Computed values

| Crystal | Space group | System | Method | Remark | Result | expt. |
|---|---|---|---|---|---|---|
| rhombohedral SSb2Te2 | R3m | isolated sheet, 3 layers | LDA | doubtful | work function Φ 5.94 eV | SSb2Te2 (R-3m): work function = 5 eV (single crystal, (0001) face, two-photon photoemission) |
| orthorhombic Hg2SeTe(010) surface | Pmc2_1 | 7.7 Å film | r2SCAN+D3(BJ) | - | theoretical E_g^dir 0.639 eV | - |
| CGaMo2 MAX phase | P6_3/mmc | W atom occupying a Mo lattice site, 25% W | r2SCAN | - | density of electronic states g(E) within roughly 0.4 eV on either side of the Fermi level 0.542 states/eV per atom | - |
| skippenite (Bi2Se2Te) | R-3m | neutral Li interstitial defect, 35-atom cell, from the pure elements | r2SCAN+rVV10 | doubtful: it includes the strain energy of another functional's geometry | defect formation enthalpy ΔH_f -1.06 eV | - |
| BiSn | - | film with its surfaces parallel to the (100) planes, about 9 Å thick, with Pb for the outermost Sn | r2SCAN | doubtful | density of electronic states g(E) within roughly 0.2 eV on either side of the Fermi level 0.435 states/eV per atom | - |
| TiSi2-type Ge2Ti(100) surface | - | 3.7 Å film | LDA | - | density of electronic states g(E) within roughly 0.2 eV on either side of the Fermi level 0.724 states/eV per atom | - |
| tetragonal NbO4W(100) surface | I-4m2 | 4.0 Å film | RPBE | - | density of electronic states g(E) within roughly 0.2 eV on either side of the Fermi level 0.443 states/eV per atom | - |
| trigonal BiITe | P3m1 | isolated sheet, 3 layers | PBEsol+D3(BJ) | - | theoretical E_g^dir 1.028 eV | bulk BiITe (P-3m1): band gap = 0.38 eV |
| CaAu2Cd | - | (110) film, about 7 Å thick, with Ag for the outermost Ca | PBEsol | doubtful | density of electronic states g(E) within roughly 0.2 eV on either side of the Fermi level 0.421 states/eV per atom | - |
| cubic Al3InP4 | P-43m | - | PBE | - | mass per unit volume 3.000 g/cm^3; average nearest-neighbor distance 2.415 angstrom; unit-cell edge length a 5.614 angstrom; mean nearest-neighbour (NN) distance of indium for a coordination number of 4 2.538 angstrom; mean nearest-neighbour (NN) distance of aluminum for a coordination number of 4 2.397 angstrom | - |
| monoclinic FeGe2Mo | P2_1 | - | PET-OMat-S (machine-learned potential) | without LO-TO splitting | highest-frequency Γ mode without LO–TO splitting 296 cm^-1 | - |
| cubic Cs2F6Mn | Fm-3m | - | r2SCAN | - | largest local magnetic moment (spin contribution) 2.781 Bohr magnetons | - |